Simulation summary

Compound & Space group & Case & Method & Remark & Calculated energy gap [eV] & expt. \\
\hline
niobium disulfide (NbS$_2$) & - & two-dimensional crystal, parallel-stacked bilayer, S on top of Nb & DFT-PBE & - & 0.00 & - \\
Hf$_2$BaSrO$_6$ & P4/mmm & - & HSE06@PBE & - & 5.51 & - \\
yttrium niobate (YNbO$_4$) & I$\bar{4}$m2, no. 119 & - & DFT-r2SCAN & - & 2.35 & YNbO4 (C2/c): band gap = 4.1 eV (powder, absorption edge and luminescence excitation) \\
NbCoPtAl & Pmmm & - & DFT-r2SCAN & - & 0.00 & - \\
LaTeF & P6$_3$mc, no. 186 & - & HSE06@PBE & - & 2.59 & - \\
cobalt bromide (CoBr$_2$) & - & two-dimensional crystal, parallel-stacked bilayer, Br on top of Co & HSEsol & doubtful: the run may have ended in a false, metastable or unconverged electronic or spin state & 3.21 & - \\
bismuth(III) sulfide (Bi$_2$S$_3$) & - & two-dimensional crystal, bilayer, 180° twist, S on top of Bi & LDA (VWN) & - & 0.73 & - \\
HfZrCN & P-6m2 & 4 + 4 superlattice & DFT-PBE & - & 0.00 & - \\